Computed values

UAl2 (Fd-3m), +1% uniaxial strain along [001] by HISS -> total magnetic moment per atom 1.1 μB per atom
MnBa3Sb2O6 (P-3m1) by r²SCAN+rVV10 -> density of electronic states g(E) within roughly 0.4 eV on either side of the Fermi level 0.186 states/eV per atom, DOS spin polarization near EF 22.14 %, largest on-site spin moment 4.379 μ_B
NbMn2MgO6 (P1) by HSE12 -> softest optical mode frequency at q = 0 (negative if unstable) 149.9 cm-1
Ag4V (C2/m) by LDA -> total magnetic moment per atom 0.0 μB per atom
C12H9NOS2 (P21/c) by HSE06+D3 -> computed electronic band gap 3.6 eV
PbCdTe2 (P4/mmm) by HSE06 -> density of electronic states g(E) within roughly 0.2 eV on either side of the Fermi level 0.311 states/eV per atom
La3Si2 (P4/mbm) by PBEsol (remark: without LO-TO splitting) -> highest Γ-point phonon frequency 333 cm-1
Nb2Mg2SrO8 (R3m) by r²SCAN-L (remark: doubtful) -> me* 0.59 m0
C3H12AlN (R3m) by rVV10 -> density ρ 0.946 g/cm3, avg. NN distance rNN 1.241 Å, unit-cell parameter a 9.101 Å, unit-cell parameter c 6.540 Å, mean Al-site bond distance (CN = 3) 1.607 Å
MoHf2C2N (Imm2) by PBEsol -> computed electronic band gap 0.0 eV
AuPt3Hf4 (Pm) by PBEsol -> incompressibility 184 GPa
S (C2/c), (100) in-plane biaxial strain of -0.75% by rev-vdW-DF2 -> computed electronic band gap 1.8 eV; vs experimental value: unstrained S (Fddd): band gap 2.65 eV (direct)
Cu3Ag (C2/m), (001) in-plane biaxial strain of +2.4% by v2-sregTM -> density of electronic states g(E) within roughly 0.2 eV on either side of the Fermi level 0.310 states/eV per atom, average Fermi velocity 9.870 10⁵ m/s
GeS2 (P42/nmc) by mTASK -> me* 0.32 m0
Cd5MgS3Te3 (P3m1), in the MgHg5S3Te3 lattice by M08-SO -> computed electronic band gap 2.5 eV
Ti2FeCoSb2 (R3m) by LDA (remark: doubtful: it includes the strain energy of another functional's geometry) -> E_form -0.6 eV per atom
CaTiF6 (Fm-3m), -1% biaxial strain in the (001) plane by WC -> computed electronic band gap 4.9 eV
CaLa2PbO6 (R-3) by DD-r²SCANH -> computed minimum vertical band gap 5.382 eV
SrP2PtO6 (R-3m) by MACE-MPA-0 (machine-learned potential) -> E_form -1.8 eV per atom
NpN2 (Fm-3m) by PBEsol -> total magnetic moment per atom 0.3 μB per atom
SrP (C2/m) by LDA -> density of electronic states g(E) within roughly 0.2 eV on either side of the Fermi level 0.544 states/eV per atom
perovskite NiKF3 (Pm-3m), (001) in-plane biaxial strain of -0.75% by WC -> largest on-site spin moment 1.542 μ_B; vs experimental value: unstrained NiKF3 (cubic, Pm-3m): ordered moment 2.2 μB (for Ni, 4.2 K)
Mo2O2ICl7 (P1), -0.75% biaxial strain in the (100) plane by r²SCAN+rVV10 -> energy relative to the unstrained structure 0.577 meV atom⁻¹, mean in-plane normal stress in the tension-positive convention -0.367 GPa
CV2 (Pbcn), under 2.5 GPa by r²SCAN -> unit-cell parameter a 4.498 Å, lattice parameter b 5.729 Å, unit-cell parameter c 4.992 Å, density ρ 5.880 g/cm3, avg. NN distance rNN 1.999 Å, minimum distance from V to its nearest neighbors 1.999 Å; vs experimental value: CV2 (Pbcn): a = 4.567, b = 5.744, c = 5.026 Å (diffraction, on the paper's own axes); CV2 (phase not stated) at ambient pressure: density 5.665 g/cm³ (X-ray)
CoAlF6 (R-3) by PBEsol -> cell volume per atom 11 Å3/atom
Pt2Cu4Al (R3m) by PET-OMat-S (machine-learned potential) -> incompressibility 156 GPa
NpSi3 (P4/mmm), (001) in-plane biaxial strain of +2.4% by PBEsol+D3(BJ) -> total magnetic moment per atom 0.0 μB per atom
Zn3AuMg2 (R-3m) by PET-OMat-S (machine-learned potential) -> softest optical mode frequency at q = 0 (negative if unstable) 39.38 cm-1
LaKTe4 (P4/nbm) by PET-OMat-S (machine-learned potential) -> elastic stiffness constant C44 8.04 GPa, polycrystalline Poisson's ratio ν (Hill average) 0.271, aggregate compressional wave velocity VP 2.805 km s⁻¹, polycrystalline shear wave velocity 1.572 km s⁻¹, ΘD (elastic) 155.9 K
Ta2NbSiC4 (P3m1) by PET-MAD-S 1.6 (machine-learned potential) -> E_form -0.1 eV per atom
HfCdO3 (R3), R3 ordered phase, 88% dissimilar pairs by HSE06 -> E_form -2.6 eV per atom
ZrHf5Se3 (R3) by MACE-MPA-0 (machine-learned potential) -> incompressibility 124 GPa